La2Rh2B2CN (space group P4mm), 1 + 1 superlattice
functional: PBEsol
atomic volume: 14.1 Å³ per atom

HfZrO4 (space group Pm), 3 + 3 superlattice
functional: r2SCAN
atomic volume: 11.3 Å³ per atom

CaLaTe2 (space group P4/mmm, tetragonal)
functional: r2SCAN
atomic volume: 33.4 Å³ per atom

SrInBi2 (space group P4/mmm, tetragonal)
functional: r2SCAN
atomic volume: 31.3 Å³ per atom

YRuPd (space group Imma, orthorhombic)
functional: PBEsol
atomic volume: 17.6 Å³ per atom

ramsdellite TiO2 (space group Pnma, orthorhombic)
functional: MACE-MPA-0 (machine-learned potential)
atomic volume: 11.9 Å³ per atom
experiment: volume 11.43 Å³/atom (diffraction)

W3Pb (space group Pm-3n, cubic)
functional: PET-OMAD-S (machine-learned potential)
atomic volume: 17.1 Å³ per atom

Al4N2PAs (space group Amm2, orthorhombic)
functional: MS1
atomic volume: 15.3 Å³ per atom